Benchmark for LiAuI4 (P21/c)

Volume. Measurements give 33.09 Å³/atom (diffraction). Calculations give 33.58 Å³/atom with r2SCAN+D3(BJ), 32.97 Å³/atom with rev-vdW-DF2, 31.93 Å³/atom with PBE+D3(BJ), 33.96 Å³/atom with r2SCAN+D4, 29.24 Å³/atom with PET-OMAD-S+D3(BJ) (machine-learned potential), 36.78 Å³/atom with GGA-PBE, 32.23 Å³/atom with MACE-MPA-0+D3(BJ) (machine-learned potential), 32.86 Å³/atom with optB86b-vdW, 31.17 Å³/atom with HSE06+D3 and 33.21 Å³/atom with r2SCAN+rVV10.